Computed values

compound & space group & theory & remark & enthalpy of formation [eV per atom] & experimental value \\
\hline
MgLu2S4 & I-42d & GGA-PBEsol & - & -1.87 & - \\
BaSi2 & P6/mmm & PBE+D3(BJ) & - & -0.38 & BaSi2 (Pnma): formation enthalpy -140 kJ/mol (powder, Knudsen effusion vapour pressures) \\
Ge2S5Sc2 & #164 & r²SCAN+rVV10 & - & -1.30 & - \\
CuGa8Y2 & #123 & r²SCAN+SOC & doubtful: it includes the strain energy of another functional's geometry & -0.42 & - \\
AlBi3Sc2 & #187 & GGA-PBE & doubtful: it includes the strain energy of another functional's geometry & -0.26 & - \\
Bi2O6ScY & #156 & vdW-DF & doubtful: it includes the strain energy of another functional's geometry & -2.40 & - \\
CrLiO4Sb & #95 & PBE+U & - & -1.99 & - \\
AlFe2W & #139 & LAK & - & 0.01 & - \\